First-principles data

- α-cristobalite GeO2 (P41212): DFT (PBEsol) theoretical E_g 3.4 eV [observed: GeO2 (rutile, P42/mnm): band gap = 4.68 eV (10 K, optical absorption)]
- Ag4Cu3Al (I4/mmm, #139), constrained to the Pt4Cu3Al lattice: PET-OMAD-S (machine-learned potential) compression modulus 184 GPa
- BaAl2NbO6 (I-42m, #121): DFT (r2SCAN) density of electronic states g(E) within roughly 0.2 eV on either side of the Fermi level 0.456 states/eV per atom
- BaZrF6 (Fm-3m), -2.25% biaxial strain in the (110) plane, other dimensions held: PET-OMAD-S (machine-learned potential) total energy per atom referenced to zero strain 7.967 meV per atom, half-trace of the in-plane stress tensor (compression negative) -2.489 GPa